First-principles data

| Crystal | Space group | System | Method | Remark | Result | experiment |
|---|---|---|---|---|---|---|
| Au-Cd-Sn compound Au3CdSn | P3m1 | shear strain of +1.2% between the [11-20] and [0001] directions | PBEsol | - | mean density of states in a window of roughly ±0.2 eV centred on EF 0.287 states/eV per atom; E_strain 0.240 meV atom⁻¹; shearing stress (τ) 0.312 GPa | - |
| PbTa4C4Sn | P3m1 | - | MACE-MPA-0 (machine-learned potential) | - | lowest optical phonon frequency at Γ (imaginary shown as negative) 25.16 cm⁻¹ | - |
| AsGaIn3Sb3 | Amm2 | - | PBEsol | - | ΔHf -0.1 eV per atom | - |
| B2 AuCd | Pm-3m | - | BLYP | - | second-order elastic constant C44 36.78 GPa; Poisson's ratio from the Hill-averaged bulk and shear moduli 0.442 | C44 = 43.9 GPa (bcc, ordered, single crystal) |
| α-Ti | P6_3/mmc | - | r²SCAN+rVV10 | - | computed band gap Eg 0.0 eV | band gap = 0 eV (a metal, no gap) |
| Pd-Au compound Pd3Au | I4/mmm | - | r2SCAN | - | theoretical density 13.79 g/cm³; mean NN distance 2.798 Å; length of lattice vector a 3.958 Å; lattice parameter c 15.88 Å; Au-site bond length averaged over the 12 nearest neighbours 2.801 Å | - |
| BrIK2 | P4/mmm | - | r²SCAN+D4 | - | second-order elastic constant C33 41.35 GPa; second-order elastic constant C44 4.48 GPa | - |
| C3Ge2NbSi4 | P3m1 | - | PBEsol | - | theoretical density 4.681 g/cm³; mean NN distance 2.084 Å; length of lattice vector a 3.028 Å; lattice parameter c 17.27 Å; mean radius of the first coordination shell around the niobium site 2.103 Å | - |
| TaGeSi | I4mm | +1% uniaxial strain along [110] | PBEsol | - | electronic density of states at the Fermi level N(EF) 0.279 states/eV per atom; mean Fermi velocity ⟨vF⟩ 7.797 10⁵ m/s; E_strain 1.827 meV atom⁻¹; uniaxial stress (+ tensile, − compressive) 3.747 GPa | - |
| Ta-W-Nb compound TaW4Nb3 | Cmmm | shear strain of +2.25% between the [001] and [010] directions | WC | - | mean density of states in a window of roughly ±0.2 eV centred on EF 0.684 states/eV per atom | - |
| Cu2Te (copper telluride) | C2/c | - | SevenNet-l3i5 (machine-learned potential) | - | mean atomic volume 25 Å³ per atom | - |
| 4H-CSi | - | +1% strain along [0001], no Poisson relaxation | PBEsol | without LO-TO splitting | top zone-centre optical mode 894 cm⁻¹ | unstrained CSi (3-layer polytype, F-43m): highest zone-centre phonon = 795 cm⁻¹ (Raman) |
| Ba2ScNbO6 (barium scandium niobium oxide) | P4/mmm | ε_[110] = +1%, uniaxial | PBEsol | doubtful | hole eff. mass (directional harmonic avg.) 1.623 m_e | - |
| cubic F2Sr | Fm-3m | - | LDA | - | Hill shear modulus 37.52 GPa; Young's modulus (Voigt–Reuss–Hill average) 98.27 GPa; second-order elastic constant C11 140.1 GPa; second-order elastic constant C12 58.92 GPa; second-order elastic constant C44 35.61 GPa | shear modulus = 35 GPa (cubic, polycrystal, 293 K), Young's modulus = 88 GPa (298 K), C11 = 123.5 GPa (fluorite, single crystal, 300 K, ultrasonic), C12 = 43.05 GPa (fluorite, single crystal, 300 K, ultrasonic), C44 = 31.7 GPa (cubic, single crystal, 298 K) |
| WS2 (tungsten sulfide) | P-3m1 | - | PBE+D3(BJ) | - | theoretical density 7.943 g/cm³; mean NN distance 2.420 Å; length of lattice vector a 3.188 Å; lattice parameter c 5.890 Å; closest interatomic contact involving tungsten 2.420 Å | WS2 (tungstenite, P63/mmc): density = 7.7325 g/cm³ (X-ray) |
| In4AlP5 (indium aluminum phosphide) | R3m | - | PET-OMAD-S (machine-learned potential) | - | Hill shear modulus 32.55 GPa; Young's modulus (Voigt–Reuss–Hill average) 84.32 GPa; second-order elastic constant C11 118.1 GPa; second-order elastic constant C12 46.38 GPa; second-order elastic constant C13 39.93 GPa; second-order elastic constant C33 128.4 GPa | - |